## Mg5O2Te3 (space group I-4m2)
DFT-PBEsol results
atomic volume: 22.4 Å³/atom

## PbGe2Si5 (space group Cm)
DFT-r2SCAN results
lowest zone-center optical phonon frequency (negative if imaginary): 52.15 cm^-1

## Mg2CdZn2Se5 (space group R3m), +1.5% biaxial strain in the (0001) plane, other dimensions held
GW (G0W0 from r2SCAN) results
computed electronic band gap: 2.37 eV

## RbKZrF6 (space group P312)
DFT (LDA) results
remark: doubtful: it relaxed to a cell whose proportions differ from the given one's by over 8%
lowest zone-center optical phonon frequency (negative if imaginary): -49.95 cm^-1

## rhombohedral BaTiO3
DFT-r2SCAN results
remark: without LO-TO splitting
ω_max(Γ): 543 cm^-1
expt.: highest zone-centre phonon 522 cm⁻¹ (single crystal, Raman scattering)

## Li2Ag2TiSe4 (space group C222)
DD-r2SCANH+SOC results
computed electronic band gap: 2.58 eV

## KNaCu2Br4 (space group I222)
DFT-HSE06 results
me*: 0.48 m_0

## Ti2Zr4B3C (space group C2)
r2SCAN+SOC results
electronic DOS in a window of about ±0.2 eV centered on the Fermi energy: 0.501 states/eV per atom

## rock-salt CdS (space group Fm-3m), +0.5% uniaxial strain along [110]
sX-LDA results
computed electronic band gap: 0.95 eV
expt.: unstrained CdS (greenockite, P63mc): band gap 2.4 eV

## KSrRhH6 (space group F-43m), +2% biaxial strain in the (110) plane
PET-OMAD-S (machine-learned potential) results
atomic volume: 12.8 Å³/atom

## SnPt2Se6 (space group P-3m1)
HSE06+D3(BJ) results
ΔEf: -0.45 eV per atom

## Au2SnSb (space group R-3m), -1.5% biaxial strain in the (11-20) plane
rMS-RPBEl results
atomic volume: 22.6 Å³/atom